First-principles data

| formula | space group | method | result | lab value |
|---|---|---|---|---|
| tetragonal Li$_{3}$CuS$_{4}$ | I-42m | r2SCANh | heat of formation -0.74 eV atom⁻¹ | - |
| rhombohedral NiPt | R-3m | PBE | largest site-resolved magnetic moment 0.82 Bohr magnetons; saturation magnetic polarisation J$_{s}$ 0.44 T; abs((N_↑ − N_↓)/(N_↑ + N_↓)) at E$_{F}$ 72 %; energy gain of the FM state over the most stable alternative spin configuration 56 meV per magnetic atom | Ni0.5Pt0.5 (alloy, Fm-3m): ordered moment 0.28 μB (for Ni, magnetic diffuse neutron scattering); NiPt (disordered, Fm-3m): saturation moment per atom 0.25 μB (disordered, vibrating sample magnetometer) |
| CeNi2Al5 | Immm | r²SCAN | heat of formation -0.62 eV atom⁻¹ | - |
| AlZr2Te2 | I4/mmm | PBE | heat of formation -0.59 eV atom⁻¹ | - |